First-principles data

When Zn3Ir in I4/mmm (constrained to the Zn3Al lattice) is calculated with r²SCAN, the nearest-neighbor distance averaged over all atoms is 2.753 Å and the average distance from the Ir site to its 12 nearest neighbors is 2.761 Å.

We ran AM05 on ZrO2 in C2/m (on the lattice of TiO2) and found that its calculated lowest direct band-gap energy E_dir is 3.940 eV. In experiments on unstrained ZrO2 (monoclinic, P21/c), the smallest direct gap is 5.3 eV (electron energy loss spectroscopy).